## GeSb2Te4 (I-4m2, No. 119)
PBEsol results
V/N: 30.7 Å³ per atom

## ordered Hg0.2Zn0.8S (R3m, No. 160), -0.5% uniaxial strain along [1-100]
PBEsol results
energy relative to the unstrained structure: 0.153 meV/atom
applied uniaxial stress (σ > 0 for tension): -0.391 GPa

## ordered In0.5Ga0.5S0.5Se0.5, ultrathin sheet, +1.2% uniaxial strain in its plane, at right angles to a shortest lattice vector
MACE-MPA-0 (machine-learned potential) results
energy relative to the unstrained structure: 0.756 meV/atom
uniaxial stress (tension positive): 0.611 N/m

## SnGeSi12 (R3m), +1.5% biaxial strain in the (0001) plane
PET-MAD-S 1.6 (machine-learned potential) results
energy relative to the unstrained structure: 5.431 meV/atom
⟨σ∥⟩ (tension positive): 2.639 GPa

## K3Au3Bi2 (P-6m2)
PBE+rVV10L results
remark: doubtful: it includes the strain energy of another functional's geometry
formation energy per atom: -0.03 eV/atom

## In6PAs4Sb (Pm, No. 6), -1% biaxial strain in the (001) plane
r2SCAN results
cell parameter a: 7.460 Å
cell length b: 4.305 Å
lattice parameter c: 10.72 Å
mass density: 5.505 g/cc
mean NN distance: 2.620 Å
minimum first-shell coordination distance d_min of As: 2.601 Å

## ordered Cd2N3I0.5Cl0.5 (C2, No. 5)
vdW-DF-cx results
remark: doubtful: the gap is so narrow that the bands may be crossed or inverted
computed band-gap energy: 0.11 eV

## LiBrF6 (R-3, No. 148)
PBEsol results
average ε∞: 2.250
polarization-averaged long-wavelength refractive index: 1.500
birefringence Δn (ne − no): 0.083

## rock-salt TiN
PBE results
second-order elastic constant C44: 159.9 GPa
isotropic Poisson ratio (VRH): 0.230
longitudinal wave velocity of the polycrystalline aggregate: 9.870 km/s
vt (polycrystal): 5.848 km/s
elastic Debye temperature θD: 907.7 K
measured: C44 163 GPa (cubic), Poisson's ratio 0.22 (ceramic), longitudinal speed of sound 9.4 km/s (Brillouin scattering), transverse speed of sound 5.72 km/s (Brillouin scattering), Debye temperature 650 K

## Ti3Ta3Al2C4 (P-3m1, No. 164)
PET-OMat-S (machine-learned potential) results
formation energy per atom: -0.74 eV/atom

## Cs2SnCdI6 (P4/m, No. 83)
HSE06@PBE results
computed band-gap energy: 1.16 eV

## VO4 (C2/c)
rev-vdW-DF2 results
formation energy per atom: -1.26 eV/atom

## Sc6ZnInC2 (P4/mmm, No. 123)
PBEsol results
mass density: 4.365 g/cc
mean NN distance: 2.425 Å
cell parameter a: 4.479 Å
lattice parameter c: 8.987 Å
average nearest-neighbor distance at the 2-coordinate Sc site: 2.242 Å

## Rb2Te (P6_3/mmc, No. 194), at 6 GPa
LDA results
cell parameter a: 5.585 Å
lattice parameter c: 6.889 Å
mass density: 5.328 g/cc
mean NN distance: 3.298 Å
minimum first-shell coordination distance d_min of Te: 3.224 Å
longest Te–neighbour distance in the first coordination sphere: 3.656 Å
measured: Rb2Te (phase not stated) at ambient pressure: density 3.62 g/cm³ (pycnometric)

## Sb3AsS3 (R3m, No. 160)
rSCAN results
me*: 1.62 m_e

## CdNiCl4 (C2/m), -1.2% uniaxial strain along [010]
rVV10 results
lowest q = 0 optical phonon frequency ν_opt (minus sign if imaginary): 73.72 1/cm

## Si3C2Ge (P63mc)
LDA results
mean density of states in a window of roughly ±0.4 eV centred on EF: 0.237 states/eV per atom

## MgGeN2 (R3m, No. 160), -0.75% biaxial strain in the (0001) plane
PBE0@PBE results
computed Eg^dir: 2.236 eV
measured: MgGeN2 (Pna21): band gap 4.28 eV (film, optical transmittance)

## Sb4S3Te3 (C2/m), +2.4% uniaxial strain along [001], other dimensions held
PBE+D3(BJ) results
computed band-gap energy: 0.00 eV

## Al2S2Te (I4_1md, No. 109)
SevenNet-0 (machine-learned potential) results
formation energy per atom: -0.92 eV/atom

## Pt2Cu3 (R-3m, No. 166), +2% biaxial strain in the (11-20) plane
PBE results
remark: doubtful
⟨σ∥⟩ (tension positive): 6.106 GPa

## Mg2MnZnO4 (P4mm)
PBE results
remark: not the ground state
total magnetic moment per atom: 0.61 μB/atom

## Ti4TaCN4 (Imm2, No. 44)
SevenNet-0 (machine-learned potential) results
bulk elastic modulus: 284 GPa

## BaMn2As2 (I4/mmm, No. 139), +2% biaxial strain in the (110) plane
SevenNet-0 (machine-learned potential) results
V/N: 21.6 Å³ per atom